Calculated properties

Within HSE06 with spin-orbit coupling where it matters, at 300 K, In<sub>2</sub>GeTe [I-42d] is found to have a hole density-of-states effective mass (HSE06) of 0.30 m_e.
Within r²SCAN, Zn2Mn3O8 [C2/m] is found to have a computed band gap of 1.84 eV.
Na2PdP2O7 [C2/c] was studied in HSE06, where its computed band gap equals 3.71 eV.
The Cl<sub>i</sub> defect in Cu<sub>2</sub>In<sub>2</sub>TeS<sub>3</sub> [C2] was studied in the study of a defect (r2SCAN, against HSE06's band edges), where its defect formation energy at mid-gap under the most favorable growth conditions equals 2.33 eV and its interstitial formation energy at mid-gap (elemental reference) equals 0.89 eV.
Within r²SCAN, bismuth aluminum oxide (Bi<sub>5</sub>Al<sub>2</sub>O<sub>12</sub>) [C2/m] is found to have an average volume per atom of 13.2 A^3/atom.
Within r2SCAN+U, lutetium gallium vanadium oxide (LuGa<sub>8</sub>V<sub>7</sub>O<sub>24</sub>) [P-3m1] is found to have a ρ of 5.81 g cm⁻³ and an energy above the convex hull of competing phases of 55 meV/atom.
The (100) surface of Zn2Sn2Sb3As [C2] was studied in r2SCAN+rVV10, where its specific surface energy equals 0.69 J m-2.
rhodium gallium germanide (Rh<sub>4</sub>GaGe<sub>3</sub>) [R3] was studied in r²SCAN, where its incompressibility equals 145 GPa.
Within HSE06, Sr3V2O8 [R-3m] is found to have a computed min. direct gap of 5.48 eV. Experimentally, Sr3V2O8 (R-3m) has a band gap of 3.45 eV (powder, 295 K, UV-visible diffuse reflectance).
The (010) face of calcium lead selenide (Ca<sub>3</sub>PbSe<sub>4</sub>) [Pmmm] was studied in band alignment in G0W0 (on r2SCAN's bands) (remark: from the mean of two faces 0.6 eV apart), where its G₀W₀ ionisation potential (IP) equals 5.38 eV and its EA (G0W0, most stable surface) equals 2.49 eV.
wurtzite indium phosphide [P6<sub>3</sub>mc] was studied in r²SCAN, where its ε<sub>∞</sub> (r2SCAN) equals 9.27. When InP (zincblende, F-43m) is measured, the electronic permittivity is 9.61 (from oscillator fit, infrared reflectance).
hafnium manganese gallium germanide (HfMn<sub>6</sub>GaGe<sub>5</sub>) [P-6m2] was studied in r²SCAN, where its total magnetic moment per atom equals 0.00 μB/atom.
Within r²SCAN, intermetallic Sr<sub>3</sub>Zn<sub>2</sub>Ga [C2/c] is found to have a formation energy of -0.29 eV per atom.
BaAs<sub>2</sub>S<sub>4</sub> [P2<sub>1</sub>/c] was studied in HSEsol, where its average volume per atom equals 23.9 A^3/atom.
strontium calcium titanium oxide (Sr<sub>3</sub>CaTi<sub>4</sub>O<sub>12</sub>) [P4/mmm] was studied in HSE06, where its ρ equals 4.87 g cm⁻³ and its energy above the convex hull of competing phases equals 15 meV/atom.
Within r2SCAN+U, MnFeSiO<sub>4</sub> [Pnma] is found to have a computed band gap of 2.43 eV.
SrCa<sub>26</sub>(O<sub>2</sub>)<sub>27</sub> [I4/mmm] was studied in r²SCAN, where its formation energy equals -2.08 eV per atom.
Within r²SCAN, GaAl7O12 [R-3] is found to have an energy of the self-trapped electron level below the conduction band edge of 2.49 eV and a self-trapping energy of the electron polaron of 0.56 eV.
Within r²SCAN, the (114) surface of CuAuSn [I4/mmm] is found to have a specific surface energy of 0.86 J m-2.
Within r²SCAN, the (010) face of scandium titanium nitride (ScTi<sub>4</sub>N<sub>5</sub>) [Immm] (remark: on (010), N next to Ti, H to N) is found to have a r2SCAN energy of NH<sub>3</sub> fragments coadsorbed on neighboring sites of -0.03 eV.
GeSiTe<sub>3</sub> [P2<sub>1</sub>/c] was studied in a search for surface states (r2SCAN+rVV10) (remark: may differ on a face or cut of like energy), where its computed surface electronic gap from a semilocal exchange-correlation functional equals 1.13 eV.
intermetallic Pr<sub>2</sub>Co<sub>2</sub>Al [Immm] was studied in r²SCAN (remark: 4f moments left out), where its total magnetic moment per atom equals 0.47 μB/atom.
Hg24Zn7PdSe32 [C2] was studied in r²SCAN, where its ρ equals 7.41 g cm⁻³, its energy above the convex hull of competing phases equals 32 meV/atom, its atomization energy per atom equals 2.03 eV per atom and its DOS(E<sub>F</sub>) equals 0.02 per eV per atom.
Within r2SCAN+rVV10, Ga<sub>3</sub>AsTeSe<sub>2</sub>(201) [Cm] is found to have a specific surface energy of 0.61 J m-2.